First-principles data

Task: estimate the r2SCAN+rVV10 result for LiAuCl2 in P63/mmc.
Answer: mean atomic volume 20.6 A^3/atom

Q: What does r2SCAN+rVV10 give for Rb2CuFeCl6 in P-3m1?
A: The mean atomic volume is 24.4 A^3/atom.

Task: estimate the r2SCAN+rVV10 result for KCrIBr2 in P4/mbm.
Answer: mean atomic volume 29.7 A^3/atom

Q: What does r2SCAN give for KScW2O8 in P-3m1?
A: The mean atomic volume is 17.4 A^3/atom.

Task: estimate the r2SCANh result for Li4Mg2P2Te in P3m1.
Answer: mean atomic volume 19.3 A^3/atom

Task: estimate the r2SCAN+rVV10 result for Si2O3ClF in P1.
Answer: mean atomic volume 18.6 A^3/atom

Task: estimate the PBE result for TiTaAlC in P63mc.
Answer: mean atomic volume 14.2 A^3/atom

Task: estimate the r2SCAN+U result for GdCdAlTiO6 in P21.
Answer: mean atomic volume 10.7 A^3/atom

Task: estimate the r2SCAN+rVV10 result for Rb2PdC2 in P-3m1.
Answer: mean atomic volume 25.8 A^3/atom
When it is measured, the volume is 26.30 Å³/atom (diffraction).

Task: estimate the r2SCAN result for WMn2B2 in Cmmm.
Answer: mean atomic volume 9.8 A^3/atom

Q: What does PBE give for DyMg7 in P4/mmm (nonmagnetic calculation)?
A: The mean atomic volume is 23.9 A^3/atom.

Task: estimate the HSE06 result for Li7Lu8AuO16 in Pm.
Answer: mean atomic volume 12.1 A^3/atom

Q: What does r2SCANh give for Ba2SnPoO6 in R-3?
A: The mean atomic volume is 15.4 A^3/atom.

Task: estimate the r2SCAN result for MgTiMo2O6 in Imm2.
Answer: mean atomic volume 11.3 A^3/atom

Task: estimate the r2SCAN result for defect pyrochlore TlTaO3.
Answer: mean atomic volume 15.2 A^3/atom

Q: What does r2SCAN give for TiVMoB7 in P2/m?
A: The mean atomic volume is 8.6 A^3/atom.

Q: What does r2SCAN+U give for CeNb2O6 in Pnma?
A: The mean atomic volume is 13.0 A^3/atom.

Task: estimate the HSE06 result for RbFe(CO3)2 in R-3m.
Answer: mean atomic volume 13.0 A^3/atom

Task: estimate the PBE result for Lu3Ir7B2 in R-3m (nonmagnetic calculation).
Answer: mean atomic volume 15.6 A^3/atom

Q: What does r2SCAN+U+rVV10 give for KLiMn2O4 in Pmn21?
A: The mean atomic volume is 11.1 A^3/atom.

Task: estimate the r2SCAN result for GdOsGa3 in Pm-3m.
Answer: mean atomic volume 17.6 A^3/atom

Q: What does BEEF-vdW give for CsKNaSb in R3m?
A: The mean atomic volume is 43.2 A^3/atom.

Task: estimate the r2SCAN+D4 result for P2O2NH7 in P1.
Answer: mean atomic volume 10.6 A^3/atom

Q: What does r2SCAN give for ZnSnNCl in Pna21?
A: The mean atomic volume is 19.4 A^3/atom.